Calculated properties

hybrid DFT (HSE06) predicts that tetragonal AgPdV2 (space group P4/mmm, No. 123) has a cell volume per atom of 14 Å3/atom.

DFT-LDA predicts that tetragonal Al4CoRu3 (space group I4/mmm, No. 139) (under biaxial strain of +1.5% in the (110) plane) has a cell volume per atom of 13 Å3/atom.

MACE-MPA-0+D3(BJ) (machine-learned potential) predicts that monoclinic C4H8N2O4 (space group C2/m, No. 12) has a cell volume per atom of 9 Å3/atom. When C4H8N2O4 (C2/m) is measured, the volume is 9.35 Å³/atom (diffraction).

DFT (r2SCAN) predicts that hexagonal Ni3NbGe2 (space group P63/mmc, No. 194) has a cell volume per atom of 13 Å3/atom.

DFT (r2SCAN) predicts that rhombohedral GaCu2Pt2 (space group R-3m, No. 166) has a cell volume per atom of 14 Å3/atom.

PET-OMAD-S (machine-learned potential) predicts that orthorhombic NiZrGe (space group Pnma, No. 62) (+3% axial strain in the [100] direction) has a cell volume per atom of 15 Å3/atom.

r2SCAN+rVV10 predicts that tetragonal WFe5Si4 (space group P4/mmm, No. 123) has a cell volume per atom of 11 Å3/atom.

PET-MAD-S 1.6 (machine-learned potential) predicts that ZrTa6C7 (space group C2/m) (+3% biaxial strain in the (001) plane) has a cell volume per atom of 12 Å3/atom.

DFT (PBEsol) predicts that Ag2CuSn2 (space group I4mm) has a cell volume per atom of 19 Å3/atom.

DFT (PBEsol) predicts that trigonal Pd2RuW2Si4 (space group P3m1, No. 156) has a cell volume per atom of 16 Å3/atom.

PET-OMat-S (machine-learned potential) gives tetragonal CrCaS2 (space group P4/nmm, No. 129) a cell volume per atom of 22 Å3/atom.

DFT (PBEsol) gives tetragonal RuBeSi (space group I4mm, No. 107) a cell volume per atom of 11 Å3/atom.

DFT (PBEsol) gives monoclinic RaN2 (space group C2/c, No. 15) (under biaxial strain of +1.5% in the (010) plane) a cell volume per atom of 20 Å3/atom.

rev-vdW-DF2 gives Sb3Se4 (space group R-3m) a cell volume per atom of 27 Å3/atom.

DFT (r2SCAN) gives tetragonal CuCoNb2 (space group I4/mmm, No. 139) (-1.5% axial strain in the [110] direction) a cell volume per atom of 14 Å3/atom.

PET-OMAD-S (machine-learned potential) predicts that W2Si3Ge (space group Amm2) has a cell volume per atom of 14 Å3/atom.

SevenNet-l3i5 (machine-learned potential) predicts that rhombohedral VMn3Ag3S8 (space group R-3m, No. 166) (under biaxial strain of -0.75% in the (0001) plane) has a cell volume per atom of 19 Å3/atom.

rev-vdW-DF2 gives monoclinic Ta5S8 (space group C2/m, No. 12) a cell volume per atom of 18 Å3/atom.

DFT (PBEsol) predicts that monoclinic Li2MgSiS4 (space group C2, No. 5) has a cell volume per atom of 20 Å3/atom.

DFT (r2SCAN) predicts that monoclinic GaAgSeSO8 (space group C2/m, No. 12) (C2/m-ordered, unlike-pair fraction 0%) has a cell volume per atom of 13 Å3/atom.

DFT (PBEsol) gives orthorhombic NbK3O2SeS (space group Cmc21, No. 36) a cell volume per atom of 28 Å3/atom.

SevenNet-l3i5 (machine-learned potential) predicts that cubic Ga2La (space group Fd-3m, No. 227) has a cell volume per atom of 22 Å3/atom. As measured, Ga2La (P6/mmm) has a volume of 23.71 Å³/atom (diffraction).

PET-OMat-S (machine-learned potential) predicts that tetragonal Au4CoRu4 (space group I4/mmm, No. 139) (under biaxial strain of -1.2% in the (100) plane) has a cell volume per atom of 15 Å3/atom.

SOGGA11 predicts that orthorhombic CoMoWTi (space group Imm2, No. 44) has a cell volume per atom of 15 Å3/atom.